{"compound": "ZrGe", "space_group": "Cmcm", "system": "-1.5% (001) biaxial strain", "method": "r2SCAN", "remark": "without LO-TO splitting", "ω_max(Γ) [1/cm]": 255}
{"compound": "L12 Pt₃Sn", "system": "-2% (001) biaxial strain", "method": "HSE06", "remark": "without LO-TO splitting", "ω_max(Γ) [1/cm]": 187}
{"compound": "Hf₂CrMn₃", "space_group": "R-3m", "system": "uniaxially strained by +1.5% along [1-100], zero transverse strain", "method": "MACE-MPA-0 (machine-learned potential)", "remark": "without LO-TO splitting", "ω_max(Γ) [1/cm]": 332}
{"compound": "Ba₄Ag", "space_group": "Pm-3m", "method": "r2SCAN", "remark": "without LO-TO splitting", "ω_max(Γ) [1/cm]": 105}
{"compound": "B3 ZnO", "method": "r2SCAN", "remark": "without LO-TO splitting", "ω_max(Γ) [1/cm]": 390, "experiment": "ZnO (P63mc): highest zone-centre phonon = 552 cm⁻¹ (the silent B1 mode, at 10 K, by inelastic neutron scattering, on a single crystal)"}
{"compound": "ε-Fe", "system": "shear strain of +2.25% between the [0001] and [1-100] directions", "method": "vdW-DF-cx", "remark": "without LO-TO splitting", "ω_max(Γ) [1/cm]": 342}
{"compound": "BaAgBSe₃", "space_group": "C2/m", "system": "P = 6 GPa", "method": "HSE06", "remark": "without LO-TO splitting", "ω_max(Γ) [1/cm]": 778}
{"compound": "PdFeOTe", "space_group": "P4/nmm", "method": "r2SCAN", "remark": "doubtful: it relaxed to a cell whose proportions differ from the given one's by over 8%; without LO-TO splitting", "ω_max(Γ) [1/cm]": 534}
{"compound": "BaAu₂SnO₂Se₂", "space_group": "C2", "method": "HSE06", "remark": "without LO-TO splitting", "ω_max(Γ) [1/cm]": 602}
{"compound": "beta-PbO", "system": "(100) plane strained biaxially by +1%, remaining dimensions unchanged", "method": "r2SCAN+rVV10", "remark": "without LO-TO splitting", "ω_max(Γ) [1/cm]": 446}
{"compound": "AlBN₂", "space_group": "Pm", "system": "+3.6% (100) biaxial strain", "method": "rev-vdW-DF2", "remark": "without LO-TO splitting", "ω_max(Γ) [1/cm]": 1402}
{"compound": "K₂Li₄BiSb", "space_group": "Pmm2", "system": "uniaxially strained by -2.25% along [001], zero transverse strain", "method": "MACE-MPA-0 (machine-learned potential)", "remark": "without LO-TO splitting", "ω_max(Γ) [1/cm]": 376}
{"compound": "PdNiP", "space_group": "P-62m", "method": "PBEsol", "remark": "without LO-TO splitting", "ω_max(Γ) [1/cm]": 346}
{"compound": "Hf₂MoSiC₄", "space_group": "P3m1", "system": "uniaxial strain ε = +2.25% along [1-100]", "method": "PET-OMAD-S (machine-learned potential)", "remark": "without LO-TO splitting", "ω_max(Γ) [1/cm]": 742}
{"compound": "Sn2TiSe4Te2", "space_group": "C2/m", "method": "LDA", "remark": "without LO-TO splitting", "ω_max(Γ) [1/cm]": 251}
{"compound": "AgYSSe", "space_group": "R3m", "method": "HSE06", "remark": "without LO-TO splitting", "ω_max(Γ) [1/cm]": 242}